Simulation summary

LDA predicts that tetragonal CFe$_4$SnTi$_2$ (P4/mmm, #123) (P = 2.5 GPa) (remark: without LO-TO splitting) has a maximum zone-center phonon frequency (no LO-TO splitting) of 376 cm⁻¹.
PBEsol predicts that trigonal ordered Mg$_{0.5}$Zn$_{0.5}$O (P3m1, #156) (ε$_{biax}$ = +1.5% in the (0001) plane) (remark: without LO-TO splitting) has a maximum zone-center phonon frequency (no LO-TO splitting) of 522 cm⁻¹.
r2SCAN predicts that 2H-CSi (remark: without LO-TO splitting) has a maximum zone-center phonon frequency (no LO-TO splitting) of 847 cm⁻¹. As measured, CSi (3-layer polytype, F-43m) has a highest zone-centre phonon of 795 cm⁻¹ (Raman).
SevenNet-l3i5 (machine-learned potential) predicts that tetragonal HfNiSi$_2$V (I$\bar{4}$m2, #119) (remark: without LO-TO splitting) has a maximum zone-center phonon frequency (no LO-TO splitting) of 527 cm⁻¹.
PET-OMat-S (machine-learned potential) gives rhombohedral C$_5$PbSi$_4$ (R3m, #160) (remark: without LO-TO splitting) a maximum zone-center phonon frequency (no LO-TO splitting) of 899 cm⁻¹.
LDA predicts that trigonal La$_2$O$_3$ (P$\bar{3}$m1, #164) (remark: without LO-TO splitting) has a maximum zone-center phonon frequency (no LO-TO splitting) of 448 cm⁻¹. As measured, it has a highest zone-centre phonon of 408 cm⁻¹ (single crystal, Raman spectroscopy).
PBEsol predicts that trigonal Ga$_2$InO$_6$Sc (P3m1, #156) (remark: without LO-TO splitting) has a maximum zone-center phonon frequency (no LO-TO splitting) of 709 cm⁻¹.
r2SCAN gives AlCd2 (I4/mmm) (remark: without LO-TO splitting) a maximum zone-center phonon frequency (no LO-TO splitting) of 273 cm⁻¹.
PET-OMat-S (machine-learned potential) predicts that cubic Al$_3$Ni$_4$Pt (Im$\bar{3}$m, #229) (remark: without LO-TO splitting) has a maximum zone-center phonon frequency (no LO-TO splitting) of 326 cm⁻¹.
PBE+D3(BJ) predicts that hexagonal ordered In$_{0.5}$Ga$_{0.5}$S$_{0.5}$Se$_{0.5}$ (P$\bar{6}$m2, #187) (P = 2 GPa) (remark: without LO-TO splitting) has a maximum zone-center phonon frequency (no LO-TO splitting) of 339 cm⁻¹.
PBEsol predicts that orthorhombic AgMg (Cmcm, #63) (remark: without LO-TO splitting) has a maximum zone-center phonon frequency (no LO-TO splitting) of 239 cm⁻¹.
PBE gives InScN2 (P-4m2) (remark: without LO-TO splitting) a maximum zone-center phonon frequency (no LO-TO splitting) of 568 cm⁻¹.
MACE-MPA-0 (machine-learned potential) gives orthorhombic Fe$_2$H$_2$SnTi (Amm2, #38) (remark: without LO-TO splitting) a maximum zone-center phonon frequency (no LO-TO splitting) of 1518 cm⁻¹.
PBEsol predicts that hexagonal C$_2$InNb (P6$_3$mc, #186) (remark: doubtful; without LO-TO splitting) has a maximum zone-center phonon frequency (no LO-TO splitting) of 807 cm⁻¹.
PET-OMat-S+D3(BJ) (machine-learned potential) predicts that WMoS2Se2 (P-6m2) (+3% biaxial strain in the (0001) plane) (remark: without LO-TO splitting) has a maximum zone-center phonon frequency (no LO-TO splitting) of 438 cm⁻¹.
PET-OMat-S (machine-learned potential) predicts that Co3Cu3Sn2 (R3m) (remark: without LO-TO splitting) has a maximum zone-center phonon frequency (no LO-TO splitting) of 210 cm⁻¹.
GFN1-xTB (tight binding) predicts that trigonal AlGa$_2$P$_3$ (P3m1, #156) (remark: without LO-TO splitting) has a maximum zone-center phonon frequency (no LO-TO splitting) of 379 cm⁻¹.
PBE predicts that tetragonal InTe (I4/mcm, #140) (remark: without LO-TO splitting) has a maximum zone-center phonon frequency (no LO-TO splitting) of 176 cm⁻¹.
PBE predicts that β-Lu$_2$O$_7$Si$_2$ (remark: without LO-TO splitting) has a maximum zone-center phonon frequency (no LO-TO splitting) of 1061 cm⁻¹.
rev-vdW-DF2 gives CdI2-type PtSe$_2$ (remark: without LO-TO splitting) a maximum zone-center phonon frequency (no LO-TO splitting) of 220 cm⁻¹.
PBEsol gives tetragonal ordered Ba$_{0.5}$Sr$_{0.5}$TiO$_3$ (I4mm, #107) ([100] axis strained uniaxially by +1.5%) (remark: without LO-TO splitting) a maximum zone-center phonon frequency (no LO-TO splitting) of 782 cm⁻¹.
r2SCAN gives rhombohedral ordered CsCl$_{0.5}$Br$_{0.5}$ (R$\bar{3}$m, #166) (remark: without LO-TO splitting) a maximum zone-center phonon frequency (no LO-TO splitting) of 114 cm⁻¹.
EAM (force field) gives tetragonal Fe$_2$Ni$_3$Pt$_3$ (P$\bar{4}$m2, #115) (remark: without LO-TO splitting) a maximum zone-center phonon frequency (no LO-TO splitting) of 261 cm⁻¹.
PBEsol gives rhombohedral ordered Si$_{0.5}$Ge$_{0.25}$Sn$_{0.25}$ (R3m, #160) ([1$\bar{1}$00] axis strained uniaxially by +1.6%) (remark: without LO-TO splitting) a maximum zone-center phonon frequency (no LO-TO splitting) of 379 cm⁻¹.